Computed values

Experiment gives unstrained SrSnO3 (Pnma) a volume of 13.13 Å³/atom (diffraction). We ran HSE06 hybrid DFT on tetragonal SrSnO$_3$ [I4/mcm, #140] (-3.6% uniaxial strain along [110]) and found that its volume is 13.0 Å³/atom.
When Sc2In3AlN6 [P3m1] is calculated with DFT (PBEsol), the hole mass (harmonic mean over directions) is 0.534 m_e.
When tetragonal Hf$_2$OsIn [P4/mmm, #123] (on the lattice of Hf2FeIn) is calculated with DFT (PBEsol), the density of states within about 0.2 eV of the Fermi level is 0.691 states/eV per atom.
When orthorhombic SrCu$_2$O$_3$ [Pmmn, #59] is calculated with PBEsol+DMFT, the largest lasting moment of a d shell in the paramagnet is 0.790 μB and the largest instantaneous moment of a d shell is 0.919 μB.
When monoclinic ordered SnSe$_{0.5}$Te$_{0.5}$ [Cm, #8] is calculated with RPA@r2SCAN, the energy of formation is -0.35 eV/atom.
When Gd2CuO4 (I4/mmm) is measured, the volume is 12.75 Å³/atom (diffraction). We ran DFT (PBEsol) on tetragonal Gd$_2$CuO$_4$ [I4/mmm, #139] and found that its volume is 12.5 Å³/atom.
When rhombohedral SrPb$_2$Br$_6$ [R$\bar{3}$m, #166] (on the lattice of CaPb2Br6) is calculated with r2SCAN0, the calculated smallest direct gap is 4.431 eV.
We ran WC on orthorhombic TaWCu$_2$Rh$_2$ [Imm2, #44] (remark: doubtful: it includes the strain energy of another functional's geometry) and found that its energy of formation is 0.04 eV/atom.
We ran WC on WRhNi2 [I4/mmm] (-1% biaxial strain in the (100) plane) and found that its mean Fermi velocity is 3.231 10⁵ m/s.
We ran BEEF-vdW on HfSn2SSe5 [P3m1] (remark: doubtful: it includes the strain energy of another functional's geometry) and found that its energy of formation is -0.69 eV/atom.
We ran HSE06@PBE on tetragonal ordered Sn$_{0.125}$Si$_{0.875}$ [I$\bar{4}$2m, #121] and found that its calculated smallest direct gap is 1.159 eV.
When tetragonal ordered In$_{0.8}$Al$_{0.2}$P$_{0.6}$As$_{0.4}$ [I$\bar{4}$m2, #119] is calculated with DFT (PBEsol), the bulk modulus is 65 GPa.
When orthorhombic PdNi$_3$ [Imm2, #44] (no spin) is calculated with DFT (PBEsol) (remark: doubtful), the density of states within about 0.4 eV of the Fermi level is 2.465 states/eV per atom and the energy relative to the ferromagnetic start is 62.25 meV per Ni atom.
We ran HSE06 hybrid DFT on orthorhombic Ce$_2$PdPt$_5$Al$_4$ [Cmmm, #65] and found that its calculated band gap is 0.00 eV.
When NbCo5 [Cmmm] (spins alternating (100) planes) is calculated with r2SCAN meta-GGA, the net moment is 0.00 μB/atom.
When orthorhombic Fe$_5$SbAs$_3$ [Imm2, #44] is calculated with r2SCAN meta-GGA, the calculated band gap is 0.00 eV.
When trigonal Ba$_3$ScTi$_2$O$_9$ [P$\bar{3}$m1, #164] is calculated with r2SCAN meta-GGA, the density of states within about 0.4 eV of the Fermi level is 0.556 states/eV per atom.
We ran r2SCAN meta-GGA on monoclinic InAg$_2$SnBi [C2/m, #12] and found that its volume is 25.3 Å³/atom.
We ran r2SCAN meta-GGA on orthorhombic Mn$_2$Ag$_5$Ga [Pbam, #55] (remark: not the ground state) and found that its energy of formation is 0.03 eV/atom.
When monoclinic AgCu$_4$NiSn$_2$ [Pm, #6] (-1% biaxial strain in the (010) plane) is calculated with r2SCAN meta-GGA, the density of states within about 0.2 eV of the Fermi level is 0.359 states/eV per atom, the energy relative to the unstrained cell is 1.854 meV/atom and the mean in-plane stress, positive in tension is -1.706 GPa.
When trigonal Li$_{14}$P$_2$N$_6$O$_3$ [P$\bar{3}$, #147] is calculated with HSE06@PBE, the calculated smallest direct gap is 5.323 eV.
When tetragonal Ba$_2$ZnF$_6$ [I4/mmm, #139] is calculated with HSE06 hybrid DFT, the calculated band gap is 7.20 eV.
When tetragonal Bi$_4$Ti$_3$O$_{12}$ is calculated with r2SCAN meta-GGA, the median energy of the optical transitions is 6.021 eV.
When In3GaAsSb3 [Pm] is calculated with HSE06 hybrid DFT, the calculated band gap is 0.17 eV.
When Ta2CoMo6 [C2/m] is calculated with PET-OMat-S (machine-learned potential), the lowest optical phonon at the zone centre (negative if imaginary) is 118.8 cm⁻¹.
When trigonal Mg$_6$Rh$_2$Pt [P$\bar{3}$m1, #164] is calculated with MS0, the reflectance at 589 nm is 55.74 %, the refractive index at 589 nm is 2.234, the extinction coefficient at 589 nm is 3.119, the refractive index at 193 nm is 0.940 and the extinction coefficient at 193 nm is 1.633.
We ran HSEsol on CsRbLi2SSe [Amm2] and found that its calculated smallest direct gap is 2.669 eV.
We ran r2SCAN meta-GGA on cubic Co$_2$LiSi [Fm$\bar{3}$m, #225] and found that its elastic constant C44 is 145.9 GPa, its Poisson's ratio (Hill average) is 0.214, its longitudinal speed of sound in a polycrystal is 7.627 km/s, its transverse speed of sound in a polycrystal is 4.599 km/s and its elastic Debye temperature is 705.4 K.
We ran rev-vdW-DF2 on rhombohedral AlGaPbBr$_6$ [R3, #146] and found that its mean electron mass is 0.45 m_e.
We ran r2SCAN meta-GGA on rhombohedral CuGeSe$_2$ [R$\bar{3}$m, #166] and found that its volume is 19.0 Å³/atom.
We ran r2SCAN meta-GGA on tetragonal Cr$_5$Ir [P4/mmm, #123] (-1.5% biaxial strain in the (001) plane) (remark: doubtful) and found that its density of states within about 0.2 eV of the Fermi level is 0.597 states/eV per atom, its spin polarisation near the Fermi level is 49.06 % and its largest spin moment on one atom is 1.956 μB.
When rhombohedral AgCu$_8$In$_3$ [R3m, #160] is calculated with BLYP, the density of states within about 0.4 eV of the Fermi level is 0.360 states/eV per atom.